At the RPA+ on HSE06's orbitals level, Na migration by the interstitial mechanism in SrTiO3 (tetragonal, charge +1) (remark: this method missed its lab check) shows a migration barrier in all three dimensions of 0.99 eV.
At the DFT-HSE06 level, a (10$\bar{1}$)-oriented surface of monoclinic lanthanum niobium oxide (LaNb$_{3}$O$_{9}$) [P2$_{1}$/m, no. 11] (2 O termination above La and O, from the bulk band edges) shows an ionization potential (IP) of 6.73 eV.
At the DFT-r2SCAN level, the (10-10) surface of hcp Y [P63/mmc] (ending in Y over Y) shows a work function Φ of 3.30 eV. When Y (P63/mmc) is measured, the work function is 3.1 eV (photoelectric measurement).
According to DFT-HSE06, the (100) surface of In2TeSe4 [I4/m] (ending in Se over Se and In2Te, from the bulk band edges) has an electron affinity of 4.55 eV.